{"formula": "Ti2Sm2O5S2", "sg": "I4/mmm", "xc": "HSE06+D3", "energy of formation [eV/atom]": -3.12}
{"formula": "rhombohedral GeTe", "experiment": "a = 4.16, c = 10.677 Å (powder XRD)", "xc": "r2SCANh", "lattice constant a [Å]": 4.172, "lattice constant c [Å]": 11.194}
{"formula": "KIn(TeO3)2", "sg": "Pnma", "experiment": "volume = 16.01 Å³/atom (298 K, diffraction)", "xc": "r2SCAN+D3", "volume [Å³/atom]": 15.8}
{"formula": "CuCdSe2O6", "sg": "P21/c", "experiment": "volume = 14.13 Å³/atom (293 K, diffraction)", "xc": "r2SCANh", "volume [Å³/atom]": 14.2}
{"formula": "olivine Mg2SiO4", "case": "geometry optimized with r2SCAN", "experiment": "optical gap = 7.5 eV (forsterite, single crystal, onset of absorption, possibly excitonic, band gap may be higher, optical transmission)", "xc": "HSE06 with spin-orbit coupling", "calculated band gap [eV]": 6.69}
{"formula": "EuKGeS4", "sg": "P21", "xc": "r2SCAN+D4", "lattice constant a [Å]": 6.635, "lattice constant b [Å]": 6.699, "lattice constant c [Å]": 8.552, "cell angle β [degrees]": 107.54}
{"formula": "ZnEuGeS4", "sg": "Fddd", "experiment": "ZnEuGeS4 (orthorhombic, Fdd2): band gap = 2.26 eV (single crystal)", "xc": "HSE06", "calculated band gap [eV]": 1.20}
{"formula": "V2FeO4", "sg": "Fd-3m", "experiment": "volume = 10.79 Å³/atom (diffraction)", "xc": "r2SCAN+rVV10", "volume [Å³/atom]": 10.4}
{"formula": "GaPd", "sg": "P213", "xc": "HSE06+D3", "Debye temperature [K]": 356}
{"formula": "spinel-type K2CdC4N4", "xc": "SCAN", "bulk modulus [GPa]": 18}
{"formula": "NiYC2", "sg": "Amm2", "xc": "revTPSS", "energy of formation [eV/atom]": -0.40}
{"formula": "Al2MgO4 spinel", "experiment": "C44 = 154.8 GPa (spinel, single crystal, MHz ultrasonics)", "xc": "optB86b-vdW", "elastic constant C33 [GPa]": 264, "elastic constant C44 [GPa]": 144, "elastic constant C66 [GPa]": 144}